With SevenNet-l3i5 (machine-learned potential), we obtain for BeZn3Te4 (P-43m) (+0.75% (111) biaxial strain) a cell volume per atom of 28.3 A^3/atom.

Calculations on β-MoB2 (R-3m) with PET-OMat-S (machine-learned potential) yield a cell volume per atom of 9.2 A^3/atom. In the lab, MoB2 (P6/mmm) shows a volume of 8.36 Å³/atom (diffraction).

With r2SCAN, we obtain for K2NaPO4 (I-4) a cell volume per atom of 15.5 A^3/atom.

With LDA, we obtain for ScRhAu4 (C2/m) a cell volume per atom of 16.2 A^3/atom.

With r2SCAN+D4, we obtain for LiCa2AgCl6 (R3) a cell volume per atom of 24.2 A^3/atom.

Calculations on SrAsH (P21/m) (-1.6% biaxial strain in the (010) plane) with PET-OMAD-S (machine-learned potential) yield a cell volume per atom of 20.9 A^3/atom.

With HSE12s, we obtain for Mn2CoZn (P4mm) (remark: doubtful) a cell volume per atom of 16.4 A^3/atom.

Calculations on hexagonal MgB2 with LDA yield a cell volume per atom of 9.2 A^3/atom. As measured, it has a volume of 9.68 Å³/atom (diffraction).

Calculations on As2TeSeCl2 (P-1) with PET-OMat-S+D3(BJ) (machine-learned potential) yield a cell volume per atom of 25.6 A^3/atom.

With SCAN+rVV10, we obtain for IrNiCu4 (P4/mmm) a cell volume per atom of 11.5 A^3/atom.

Calculations on KInO2 (P-3m1) with r2SCAN yield a cell volume per atom of 14.7 A^3/atom.

Calculations on ordered AuGaS0.5Se1.5 (C2) with PBEsol yield a cell volume per atom of 22.8 A^3/atom.